| formula | symmetry | functional | volume [Å³/atom] | expt. |
|---|---|---|---|---|
| molybdenum pentafluoride (MoF5) | C2/m, monoclinic | OFR2 | 14.1 | volume 14.65 Å³/atom (diffraction) |
| δ-yttrium dihydride | - | BLYP | 12.1 | volume 11.71 Å³/atom (diffraction) |
| alpha-magnesium | - | HSEsol | 22.5 | volume 23.24 Å³/atom (diffraction) |
| C-type dysprosium oxide | - | HSE06 | 14.9 | volume 15.01 Å³/atom (diffraction) |